Task: estimate the HSE06 result for CuGeTi2 (P4/mmm, No. 123) (remark: without LO-TO splitting).
Answer: top optical phonon 334 cm⁻¹

Q: What does PBEsol give for HgMgS2 (R3m, No. 160) (4 GPa) (remark: without LO-TO splitting)?
A: The top optical phonon is 369 cm⁻¹.

Q: What does PET-MAD-S 1.6 (machine-learned potential) give for ZrMoSn2S8 (C2/m)?
A: The shear modulus (Hill average) is 25.14 GPa, the Young's modulus (Hill average) is 62.09 GPa, the Poisson's ratio (Hill average) is 0.235, the longitudinal speed of sound in a polycrystal is 4.236 km/s, the transverse speed of sound in a polycrystal is 2.493 km/s and the elastic Debye temperature is 288.0 K.

Experiment gives unstrained SiC (3C, F-43m) a smallest direct gap of 6.0 eV (298 K).
Task: estimate the DD-PBE0 result for 15R-silicon carbide (+0.8% (11-20) biaxial strain).
Answer: calculated smallest direct gap 4.252 eV

Q: What does LDA give for Hg2MgSe2Te (Immm, No. 71)?
A: The volume is 23 Å³ per atom.

Task: estimate the AM05 result for Cu4GeS6Sn (Cm, No. 8) (+3% (100) biaxial strain).
Answer: volume 20 Å³ per atom

Task: estimate the r2SCAN result for AgBaGe2Zn (I-4m2, No. 119).
Answer: resistivity times mean free path, ρλ (along c) 20.96 10⁻¹⁶ Ω m²

Q: What does PBEsol give for NScZr3 (Pm-3m, No. 221)?
A: The bulk modulus is 133 GPa.

In experiments on CaO (Fm-3m), the band gap is 7.0 eV.
Task: estimate the CAM-B3LYP result for CaO (P63mc).
Answer: calculated band gap 7.9 eV

Task: estimate the PBEsol result for Ge3Sr2Zn (Cm, No. 8) (remark: doubtful).
Answer: resistivity at 300 K 110 μΩ cm

In experiments on CsI3 (Pnma), the volume is 47.45 Å³/atom (diffraction).
Q: What does r2SCAN0 give for cesium triiodide (R-3m, No. 166)?
A: The volume is 48 Å³ per atom.

When unstrained CoPt3 (Pm-3m) is measured, the ordered moment is 1.64 μB (for Co, polarized neutron diffraction).
Q: What does r2SCAN give for CoPt3 (C2/m) (+1.2% biaxial strain in the (001) plane)?
A: The density of states within about 0.2 eV of the Fermi level is 0.926 states/eV per atom, the mean Fermi velocity is 3.807 10⁵ m/s, the spin polarisation near the Fermi level is -37.44 %, the largest spin moment on one atom is 2.251 μB, the energy relative to the unstrained cell is 4.028 meV/atom and the mean in-plane stress, positive in tension is 3.756 GPa.

Q: What does SevenNet-l3i5 (machine-learned potential) give for Hg5SSeTe3 (R3m) (-2% uniaxial strain along [0001])?
A: The volume is 33 Å³ per atom.

Q: What does r2SCAN give for Br5CuLi4 (R3m, No. 160)?
A: The volume is 24 Å³ per atom.

Q: What does LAK give for LaSi2Zn2 (P4/mmm, No. 123)?
A: The density of states within about 0.2 eV of the Fermi level is 0.263 states/eV per atom.

Task: estimate the PBEsol result for FeMnNi10 (C2/m, No. 12).
Answer: volume 11 Å³ per atom

Q: What does r2SCAN+D3(BJ) give for AsFO (Pna2_1, No. 33) (+1% uniaxial deformation along [001])?
A: The calculated band gap is 4.6 eV.

Q: What does HSE06 give for HfTa2O4 (I41/amd) (remark: doubtful)?
A: The density of states within about 0.4 eV of the Fermi level is 0.235 states/eV per atom.

Task: estimate the r2SCAN result for SSn5Te4 (C2/m, No. 12).
Answer: mean distance from the Sn site to its 6 nearest neighbours 3.133 Å

Q: What does TPSS give for H6IrKSr (F-43m, No. 216)?
A: The calculated smallest direct gap is 3.479 eV.

Task: estimate the PBEsol result for I6NaRb2Tl (R-3, No. 148) (remark: without LO-TO splitting).
Answer: top optical phonon 143 cm⁻¹

Experiment gives unstrained AgIn2 (C16, I4/mcm) a band gap of 0 eV (a metal, no gap).
Task: estimate the HSE06 result for AgIn2 (Fm-3m, No. 225) (keeping the CuIn2 lattice).
Answer: calculated band gap 0.0 eV

Task: estimate the WC result for AsGaInP (I2_12_12_1, No. 24).
Answer: volume 24 Å³ per atom

Experiment gives Pb0.8Sn0.2Te (alloy, Fm-3m) a band gap of 0.21 eV (300 K, p-type, near-surface region, from extrapolation of capacitance curve, electrolyte capacitance-voltage).
Task: estimate the r2SCAN+rVV10 result for Pb4SnTe5 (R-3m).
Answer: calculated band gap 0.8 eV

Experimentally, ScN (Fm-3m) has a highest zone-centre phonon of 340.7 cm⁻¹ (film, spectroscopic ellipsometry).
Q: What does PBEsol give for scandium mononitride (P-6m2, No. 187) (remark: without LO-TO splitting)?
A: The top optical phonon is 330 cm⁻¹.

Q: What does r2SCAN give for Ge4SiSn5 (Imm2, No. 44) (2 GPa)?
A: The volume is 27 Å³ per atom.

Q: What does HSE06 give for NNi3Sn (Pm-3m, No. 221) (+1.5% (111) biaxial strain)?
A: The density of states within about 0.2 eV of the Fermi level is 0.407 states/eV per atom, the energy relative to the unstrained cell is 2.291 meV/atom and the mean in-plane stress, positive in tension is 2.424 GPa.

Task: estimate the r2SCAN result for C2SiVW2 (Amm2, No. 38).
Answer: density of states within about 0.2 eV of the Fermi level 0.495 states/eV per atom, Drude plasma energy (mean over directions) 2.994 eV and resistivity times mean free path, ρλ (mean over directions) 17.94 10⁻¹⁶ Ω m²

Task: estimate the r2SCAN result for shcherbinaite (vanadium(V) oxide) (+2.25% shear, axes [010] and [100]).
Answer: mean distance to the nearest neighbour 1.685 Å and longest distance from V to its first shell of neighbours 2.028 Å

Task: estimate the PBEsol result for AgCu2Sn (Amm2, No. 38).
Answer: density of states within about 0.2 eV of the Fermi level 0.262 states/eV per atom, shear modulus (Hill average) 36.36 GPa, Young's modulus (Hill average) 98.71 GPa, Poisson's ratio (Hill average) 0.358, longitudinal speed of sound in a polycrystal 4.148 km/s and transverse speed of sound in a polycrystal 1.953 km/s

Q: What does HSE06 give for AgIn3P2Se2 (P-4m2)?
A: The calculated band gap is 0.9 eV.

Task: estimate the HISS+SOC result for CdPb5S2Se4 (P1).
Answer: calculated smallest direct gap 0.811 eV